Calculated properties

HfV6Sn2Ge4 (space group #191) by DFT-r2SCAN -> ΔH_f -0.38 eV per atom
Mg4CrAsSe3 (space group #129) by r2SCAN+rVV10 -> ΔH_f -1.12 eV per atom
RbAuTe (space group #62) by r2SCAN+rVV10 -> ΔH_f -0.72 eV per atom
Li4SrTe3 (space group R-3m) by DFT-PBE -> ΔH_f -1.22 eV per atom
Mg2ScAlTe5 (space group #156) by r2SCAN+rVV10 -> ΔH_f -0.93 eV per atom
LiMnAlF7 (space group #9) by r2SCAN+U -> ΔH_f -3.29 eV per atom
Be2PdS3 (space group #115) by HSEsol -> ΔH_f -1.01 eV per atom
ordered Ba0.5Ca0.5ZrO3 (space group #63) by DFT-r2SCAN -> ΔH_f -3.55 eV per atom
Ta2VCoB4 (space group #38) by DFT-r2SCAN -> ΔH_f -0.64 eV per atom
SiAsH (space group #146) by DFT-r2SCAN -> ΔH_f -0.04 eV per atom
CsRbZrI6 (space group #118) by r2SCAN+rVV10 -> ΔH_f -1.43 eV per atom
Cu3Co2ScO8 (space group #166) by DFT-r2SCAN -> ΔH_f -1.38 eV per atom
SiSe2 (space group #72) by DFT-r2SCAN -> ΔH_f -0.52 eV per atom [expt.: formation enthalpy -180 kJ/mol (298 K, thermochemical tables)]
FeSO4 (space group #82) by r2SCAN+U -> ΔH_f -1.56 eV per atom [expt.: FeSO4 (phase not stated): formation enthalpy -928.4 kJ/mol, or -1.604 eV/atom (298 K)]
spinel CdCr2S4 (space group #227) by DFT-r2SCAN -> ΔH_f -1.01 eV per atom
NaLu2PS2 (space group #166) by r2SCAN+rVV10 -> ΔH_f -1.97 eV per atom